DFT results

Stillinger-Weber (force field) gives Cd₄SSeTe₂ (P4̄2m) (+2.25% shear strain between [001] and [100]) an energy difference ΔE with respect to the unstrained lattice of 1.449 meV per atom and a shearing stress of 0.705 GPa. DFT (PBEsol) predicts that Au₂KCs₃AsP (Pm) (-1% biaxial strain in the (001) plane) (remark: without LO-TO splitting) has a highest Γ-point phonon frequency of 297 cm-1. DFT-LDA predicts that Ir₂Zr₂Ca (I4/mmm) (+3% biaxial strain in the (001) plane) has a volume per atom of 21.8 Å³ per atom. TASK predicts that Al₃P₂As (P4̄m2) (at 3 GPa) has a calculated smallest valence-to-conduction band gap at the same k-point of 2.238 eV. DFT (PBEsol) gives Tl₂SeSO₅ (P1) a K_0 of 18 GPa. DFT (PBEsol) gives WB (P2₁/m) a volume per atom of 10.3 Å³ per atom. As measured, WB (I41/amd) has a volume of 10.27 Å³/atom (diffraction). PET-MAD-S 1.6+D3(BJ) (machine-learned potential) gives zinc-blende GaSb (F-43m) (+1.2% biaxial strain in the (111) plane) an energy difference ΔE with respect to the unstrained lattice of 2.882 meV per atom and an avg. in-plane stress (+ = tension) of 1.322 GPa. rev-vdW-DF2 gives Sn₈S₃SeTe₄ (R3̄m) a formation energy per atom of -0.43 eV atom⁻¹. rev-vdW-DF2 predicts that AlIn₂Ca₃ (Cmmm) has a mean density of states in a window of roughly ±0.2 eV centred on E_F of 0.433 states/eV per atom. DFT (r2SCAN) gives ordered In₀.₅Al₀.₅N (Pmn2₁) (+0.8% uniaxial strain along [010]) a volume per atom of 12.8 Å³ per atom. TM gives AlGaO₃ (R3̄) a formation energy per atom of -2.56 eV atom⁻¹. DFT (r2SCAN) predicts that VGaO₄ (P2/c) has a lowest optical phonon frequency at Γ (imaginary shown as negative) of 107.0 cm-1, a mean high-frequency relative permittivity of 6.673 and a long-wavelength refractive index n_∞ averaged over polarisation directions of 2.583. optPBE-vdW predicts that Cu₂Ti₃ (I4/mmm) (at 8 GPa) has a calculated energy gap of 0.00 eV. PET-MAD-S 1.6 (machine-learned potential) gives Li2RaSiSe4 (I-42m) a K_0 of 41 GPa. DFT (r2SCAN) predicts that CuAg₂AsTe₄ (I4̄) (-1% biaxial strain in the (110) plane) has a lattice constant c of 11.77 angstrom, a density ρ of 6.102 g/cm3, an average nearest-neighbour interatomic distance of 2.605 angstrom, a shortest As nearest-neighbour distance of 2.647 angstrom, a longest As–X distance (X = first-shell neighbor) of 2.655 angstrom and a relative change in the (110) interplanar spacing of 1.019 %. DFT (r2SCAN) predicts that ordered Mg₀.₅Cd₀.₅Te (P4̄m2) has a density ρ of 4.721 g/cm3, an average nearest-neighbour interatomic distance of 2.807 angstrom, a lattice parameter a of 4.611 angstrom, a lattice constant c of 6.482 angstrom and an average distance from the Te site to its 4 nearest neighbors of 2.818 angstrom.